Calculated properties

According to HSE06+D3, B3SeS4 (P21/m) has a V/N of 21.1 Å³/atom.

At the r²SCAN+rVV10 level, BaS (Cmcm, orthorhombic) shows a ΔHf of -2.33 eV per atom. Experiment gives BaS (Fm-3m) a formation enthalpy of -460 kJ/mol (298 K, tabulated standard enthalpy).

At the r²SCAN+rVV10 level, PdTeSe (P3m1, trigonal) shows a calculated Eg (freestanding monolayer) of 0.47 eV.

At the DFT (r2SCAN) level, MgMn2Ni4Sn (P4/mmm, tetragonal) shows a theoretical density of 7.63 g/cm³, an atomisation energy per atom of 3.97 eV per atom and a DOS(EF) of 0.592 per eV per atom.

At the r²SCAN+rVV10 level, Ti2TaO6Br (Cmcm) shows a CBM effective mass of 0.74 m₀.

At the DFT-PBE level, TiSe (Pm-3m) shows a theoretical density of 6.41 g/cm³, a decomposition energy ΔEd (compound minus competing phases) of 295 meV per atom, an atomisation energy per atom of 4.80 eV per atom and a DOS(EF) of 0.42 per eV per atom.

At the DFT (r2SCAN) level, KLiTe (P6_3/mmc, hexagonal) shows a high-frequency dielectric constant ε∞ (r2SCAN) of 4.01.

According to DFT-PBE, HgCrF6 (R-3, rhombohedral) has a V/N of 15.0 Å³/atom. Experiment gives HgCrF6 (R-3) a volume of 13.54 Å³/atom (diffraction).

At the DFT (r2SCAN) level, pyrite-type PdF2 shows a theoretical density of 6.33 g/cm³, a decomposition energy ΔEd (compound minus competing phases) of -113 meV per atom and an atomisation energy per atom of 3.37 eV per atom. Measurements on PdF2 (phase not stated) find a density of 5.76 g/cm³ and a cohesive energy of 3.46 eV per atom (heats of formation).

At the DFT (r2SCAN) level, bismuthinite (Bi2S3) (Pnma) shows a theoretical density of 6.55 g/cm³, a decomposition energy ΔEd (compound minus competing phases) of -83 meV per atom and an atomisation energy per atom of 3.11 eV per atom. Measurements on it find a density of 6.8 g/cm³ (bismuthinite) and a cohesive energy of 1393.7 kJ/mol, or 2.8889 eV per atom (298 K, enthalpy of atomisation at 298.15 K).

According to DFT (r2SCAN), CaTa2NbO6 (Immm, orthorhombic) has an oxygen p-band centre (occupied states only) of -6.51 eV.

At the r²SCAN+U level, LiCrMo2O8 (C2/m) (element: Li) shows an energy above hull after full Li removal of 82 meV per atom.

At the DFT (r2SCAN) level, La2CuPtO6 (P2_1/c, monoclinic) shows a largest atomic magnetic moment of 0.63 Bohr magnetons, a Js of 0.09 T and a ferromagnetic stabilization energy relative to the lowest competing magnetic order of 3 meV per magnetic atom.

At the DFT (r2SCAN) level, ErRhZn (Pnma, orthorhombic) shows a V/N of 18.1 Å³/atom.

At the DFT (r2SCAN) level, SrZnOSe (P6_3mc, hexagonal) shows a net magnetization of 0.00 μB/atom.

At the r²SCAN with spin-orbit coupling, self-consistent level, ScMnBi2 (P-3m1, trigonal) shows a MAE per unit volume K in r2SCAN with self-consistent spin-orbit coupling of 1.58 MJ/m³ and a self-consistent r2SCAN magnetic anisotropy energy per magnetic atom of 1.021 meV.